{"compound": "intermetallic Pt2AuZn3", "space_group": "P4/mmm, #123", "method": "PET-OMAD-S (machine-learned potential)", "bulk elastic modulus [GPa]": 165}
{"compound": "intermetallic AuZn4", "space_group": "I4/mmm, #139", "method": "DFT (LDA)", "theoretical electronic band gap [eV]": 0.00}
{"compound": "B5P2AsBi2", "space_group": "C2, #5", "method": "DFT (PBEsol)", "atomic volume [Å^3/atom]": 14.9}
{"compound": "Cu3Au-type Pt3Mn", "system": "biaxial ε_∥ = +0.8%, (110) plane", "method": "DFT (r2SCAN)", "remark": "without LO-TO splitting", "highest phonon wavenumber at q = 0 (without LO–TO splitting) [cm-1]": 207}
{"compound": "In2AlGaTe2Se2", "space_group": "P1", "method": "DFT (PBEsol)", "atomic volume [Å^3/atom]": 27.6}
{"compound": "tetragonal zircon BiVO4", "space_group": "I41/amd", "system": "+1.6% uniaxial strain along [100], other dimensions held", "method": "hybrid DFT (HSE06)", "remark": "without LO-TO splitting", "highest phonon wavenumber at q = 0 (without LO–TO splitting) [cm-1]": 895, "observed": "unstrained BiVO4 (I41/amd): highest zone-centre phonon 858 cm⁻¹ (Raman)"}
{"compound": "MoSi2-type ZnTi2", "space_group": "I4/mmm, #139", "method": "vdW-DF-cx", "DOS near E_F (about ±0.4 eV) [states/eV per atom]": 0.921}
{"compound": "Al2InBN4", "space_group": "P-42m, #111", "system": "external pressure of 5 GPa", "method": "DFT (r2SCAN)", "unit cell dimension a [Å]": 4.350, "lattice constant c [Å]": 4.239, "calculated density [g/cm^3]": 4.878, "average nearest-neighbor distance [Å]": 1.764, "minimum first-shell distance around Al [Å]": 1.898, "distance from Al to its farthest first-shell neighbor [Å]": 1.898}
{"compound": "AuK5O2S", "space_group": "P4/mmm, #123", "method": "DFT (r2SCAN)", "remark": "doubtful", "directionally averaged hole effective mass (harmonic mean) [mₑ]": 2.378}
{"compound": "Ba2SrV2O8 (barium strontium vanadium oxide)", "space_group": "R-3m, #166", "method": "hybrid DFT (HSE06)", "calculated density [g/cm^3]": 4.898, "average nearest-neighbor distance [Å]": 1.895, "unit cell dimension a [Å]": 5.761, "lattice constant c [Å]": 20.95, "mean interatomic distance between barium and its 6 nearest neighbouring atoms [Å]": 2.814, "mean interatomic distance between strontium and its 6 nearest neighbouring atoms [Å]": 2.659}
{"compound": "AuLa2LiO2Te2", "space_group": "P-4m2, #115", "system": "biaxial ε_∥ = +0.75%, (001) plane", "method": "DFT (PBEsol)", "remark": "without LO-TO splitting", "highest phonon wavenumber at q = 0 (without LO–TO splitting) [cm-1]": 397}
{"compound": "Sb2O2Se", "space_group": "I4/mmm, #139", "method": "DFT (r2SCAN)", "atomic volume [Å^3/atom]": 17.0}
{"compound": "intermetallic Hf3Ir2Cu", "space_group": "P4/mmm, #123", "method": "DFT (r2SCAN)", "calculated density [g/cm^3]": 15.85, "average nearest-neighbor distance [Å]": 2.813, "unit cell dimension a [Å]": 3.281, "lattice constant c [Å]": 9.567, "average distance from the Ir site to its 8 nearest neighbors [Å]": 2.819}
{"compound": "Al2NP", "space_group": "R3m, #160", "system": "biaxial ε_∥ = -2.4%, (0001) plane", "method": "SCAN0", "theoretical lowest direct bandgap [eV]": 0.927}
{"compound": "Sn3ZnO4 (tin zinc oxide)", "space_group": "Amm2, #38", "method": "HSE06+D3", "atomic volume [Å^3/atom]": 17.4}
{"compound": "Ti6Al2As", "space_group": "P-62m", "method": "DFT (r2SCAN)", "atomic volume [Å^3/atom]": 16.6}
{"compound": "Al2BAs3", "space_group": "I-4m2", "system": "+1.5% biaxial strain in the (001) plane", "method": "DFT (r2SCAN)", "atomic volume [Å^3/atom]": 20.1}
{"compound": "ordered Sr0.25Ca0.75O", "space_group": "Pm-3m, #221", "system": "under biaxial strain of +3% in the (001) plane, other dimensions fixed", "method": "DFT (r2SCAN)", "average nearest-neighbor distance [Å]": 2.451, "minimum first-shell distance around Sr [Å]": 2.451, "distance from Sr to its farthest first-shell neighbor [Å]": 2.524}
{"compound": "CaLaAu2As2", "space_group": "P-3m1", "method": "r2SCAN+rVV10", "atomic volume [Å^3/atom]": 22.9}
{"compound": "Li2YSbTe4", "space_group": "P2/m", "method": "DFT (LDA)", "atomic volume [Å^3/atom]": 26.6}
{"compound": "ScZrN2 (scandium zirconium nitride)", "space_group": "P4/mmm, #123", "system": "uniaxial strain ε = -1.5% along [110]", "method": "DFT (r2SCAN)", "DOS near E_F (about ±0.2 eV) [states/eV per atom]": 0.212, "average v_F [10⁵ m/s]": 9.033, "strain energy [meV per atom]": 4.070, "uniaxial stress (+ tensile, − compressive) [GPa]": -7.571}
{"compound": "HfTaAlC (hafnium tantalum aluminum carbide)", "space_group": "P-6m2, #187", "method": "DFT (r2SCAN)", "bulk resistivity at room temperature [uOhm cm]": 28.8}
{"compound": "intermetallic Ca2Pd", "space_group": "I4/mmm, #139", "method": "SevenNet-0 (machine-learned potential)", "c44 [GPa]": 10.86, "Poisson's ratio (Hill)": 0.292, "longitudinal sound velocity v_l (polycrystalline) [km s⁻¹]": 3.510, "polycrystalline shear wave velocity [km s⁻¹]": 1.903, "Debye temperature Θ_D from the average sound velocity [K]": 206.6}
{"compound": "SrMgCo2Si2 (strontium magnesium cobalt silicide)", "space_group": "P-3m1, #164", "method": "DFT (PBEsol)", "DOS near E_F (about ±0.2 eV) [states/eV per atom]": 0.685, "spin polarization near E_F [%]": -3.76, "arithmetic mean of the Voigt and Reuss shear moduli [GPa]": 57.91, "Young's modulus E in the Hill approximation [GPa]": 142.1, "c11 [GPa]": 198.7, "c12 [GPa]": 56.13}
{"compound": "SnPbSSe", "space_group": "P2/m, #10", "system": "uniaxial strain ε = -1.5% along [100]", "method": "DFT (r2SCAN)", "strain energy [meV per atom]": 0.937, "uniaxial stress (+ tensile, − compressive) [GPa]": -0.770}
{"compound": "V2HfS4Se2", "space_group": "P-3m1, #164", "method": "HSE06+D3(BJ)", "atomic volume [Å^3/atom]": 19.1}
{"compound": "Sb2GaN2As", "space_group": "P3m1", "system": "on the lattice of In2GaN2As", "method": "hybrid DFT (HSE06)", "DOS near E_F (about ±0.2 eV) [states/eV per atom]": 0.287}
{"compound": "intermetallic VMo3Cu4Al4", "space_group": "I4mm, #107", "system": "external pressure of 4 GPa", "method": "DFT (PBEsol)", "DOS near E_F (about ±0.4 eV) [states/eV per atom]": 0.477}
{"compound": "Zr2SiGeO8", "space_group": "I-4m2, #119", "method": "DFT (r2SCAN)", "E_form [eV atom⁻¹]": -3.10}
{"compound": "Y2ZrC3", "space_group": "C2/m", "method": "hybrid DFT (HSE06)", "atomic volume [Å^3/atom]": 15.0}
{"compound": "PbB2SeS3", "space_group": "C2, #5", "method": "DFT (PBEsol)", "remark": "doubtful", "m_e* [mₑ]": 0.71}
{"compound": "Ca3Ta2O8 (calcium tantalum oxide)", "space_group": "R-3m, #166", "method": "DD-RSH-CAM+SOC", "theoretical lowest direct bandgap [eV]": 7.370}